DFT results

PBE+D3(BJ) gives Al2AsPO8 (P222, no. 16) a calculated width of the largest electronic gap close to EF of 3.490 eV and a calculated HOMO-LUMO gap of 3.490 eV.

PBE+D3(BJ) gives strontium bromide (SrBr2) (Pnma, no. 62) a calculated width of the largest electronic gap close to EF of 4.419 eV and a calculated HOMO-LUMO gap of 4.419 eV.

DFT-LDA predicts that a substitutional gallium impurity at the silicon site (GaSi) (site 2 of 5) in ordered Ge0.375Si0.625 (R3m, no. 160) (site fraction 1/20) has a calculated width of the largest electronic gap close to EF of 0.262 eV and a calculated HOMO-LUMO gap of 0.000 eV.

PBE0+D3(BJ)-ATM gives V substituting for Sn in SnGe2O6 (C2/c) (1 in 4) (remark: doubtful) a calculated width of the largest electronic gap close to EF of 3.778 eV.

HSE predicts that ordered LiTa0.5Nb0.5O3 (R3, no. 146) has a calculated width of the largest electronic gap close to EF of 5.056 eV and a calculated HOMO-LUMO gap of 5.056 eV.

Measurements on Sr2NiTeO6 (C2/m) find an optical gap of 3.97 eV (at room temperature, by diffuse reflectance, on a powder). r²SCAN+rVV10 gives a substitutional calcium impurity at the strontium site (CaSr) in Sr2NiTeO6 (I4/m, no. 87) (site fraction 1/10) (remark: not the ground state) a calculated width of the largest electronic gap close to EF of 1.827 eV and a calculated HOMO-LUMO gap of 1.827 eV.

Experimentally, undoped TiO2 (phase not stated) has a band gap of 3.0 eV (bulk). r²SCANh gives a neutral oxygen-site vacancy (VO) in titanium dioxide (TiO2) (Fd-3m, no. 227) (supercell of 24 atoms) a calculated width of the largest electronic gap close to EF of 2.912 eV and a calculated HOMO-LUMO gap of 1.648 eV.

HSE gives a neutral fluorine-site vacancy (VF) (site 3 of 3) in Mg3FeF8 (Cmmm, no. 65) (supercell of 24 atoms) (remark: doubtful) a calculated width of the largest electronic gap close to EF of 1.661 eV.

AM05 gives a neutral O vacancy (site 2 of 2) in YSi2TaO8 (I-4) (24-atom cell) a calculated width of the largest electronic gap close to EF of 1.543 eV and a calculated HOMO-LUMO gap of 1.543 eV.

GGA-PBEsol gives a substitutional bismuth impurity at the silicon site (BiSi) in ordered Sn0.5Si0.5O2 (I-4, no. 82) (site fraction 1/5) a calculated width of the largest electronic gap close to EF of 1.855 eV and a calculated HOMO-LUMO gap of 0.266 eV.

HSE gives ordered Ge0.5Si0.5O2 (P21/c, no. 14) a calculated width of the largest electronic gap close to EF of 4.606 eV and a calculated HOMO-LUMO gap of 4.606 eV.

GGA-PBE gives a neutral germanium self-interstitial (Ge_i) in zinc metagermanate ilmenite (supercell of 40 atoms) a calculated width of the largest electronic gap close to EF of 1.096 eV and a calculated HOMO-LUMO gap of 0.798 eV.

r²SCANh gives Zn substituting for Li in antifluorite Li2S (Fm-3m) (1 in 32) a calculated width of the largest electronic gap close to EF of 3.339 eV, a calculated HOMO-LUMO gap of 0.916 eV, a total magnetization of the cell of 1 μB and a maximum atom-resolved spin moment of 0.281 μB.

HSE gives a substitutional nitrogen impurity at the sulfur site (NS) (site 1 of 5) in ordered HfSnSe1.5S2.5 (P1, no. 1) (site fraction 1/10) a calculated width of the largest electronic gap close to EF of 0.928 eV and a calculated HOMO-LUMO gap of 0.000 eV.

HSE gives Sc2In2AlN5 (C2/m) a calculated width of the largest electronic gap close to EF of 2.686 eV and a calculated HOMO-LUMO gap of 2.686 eV.

DFT-LDA gives YScTa2O8 (P2, no. 3) a calculated width of the largest electronic gap close to EF of 4.106 eV and a calculated HOMO-LUMO gap of 4.106 eV.

In experiments on AlAs (F-43m), the band gap is 2.2 eV (298 K). HSEsol gives aluminum arsenide (AlAs) a calculated width of the largest electronic gap close to EF of 2.093 eV and a calculated HOMO-LUMO gap of 2.093 eV.

GGA-PBEsol predicts that a substitutional bromine impurity at the sulfur site (BrS) in a sheet of germanium monosulfide (GeS) (site fraction 1/16) has a calculated width of the largest electronic gap close to EF of 0.888 eV and a calculated HOMO-LUMO gap of 0.000 eV.

Measurements on AgIn0.5Ga0.5Se2 (alloy, I-42d) find a band gap of 1.4 eV (optical transmission edge). r²SCAN gives ordered AgIn0.5Ga0.5Se2 (I-4, no. 82) a calculated width of the largest electronic gap close to EF of 0.574 eV and a calculated HOMO-LUMO gap of 0.574 eV.

Experimentally, GaP (phase not stated) has a band gap of 2.25 eV (298 K, from conductivity slope or optical absorption edge, not stated which). HSE predicts that gallium phosphide (GaP) (P3m1, no. 156) has a calculated width of the largest electronic gap close to EF of 2.191 eV and a calculated HOMO-LUMO gap of 2.191 eV.

r²SCAN0+D4 gives Sb substituting for Te (site 3 of 3) in La4S3Te3 (Cm) (1 in 9) (remark: doubtful) a calculated width of the largest electronic gap close to EF of 1.233 eV.

GGA-PBEsol gives a neutral arsenic-on-phosphorus antisite defect (AsP) (site 1 of 5) in ordered Ga0.5Al0.5P0.625As0.375 (Cm, no. 8) (supercell of 32 atoms) a calculated width of the largest electronic gap close to EF of 1.147 eV and a calculated HOMO-LUMO gap of 1.147 eV.

HSEsol predicts that ScAl2N3 (P3m1, no. 156) has a calculated width of the largest electronic gap close to EF of 4.086 eV and a calculated HOMO-LUMO gap of 4.086 eV.

mBJ predicts that ordered Sc0.8Al0.2N (Immm, no. 71) has a calculated width of the largest electronic gap close to EF of 1.221 eV and a calculated HOMO-LUMO gap of 1.221 eV.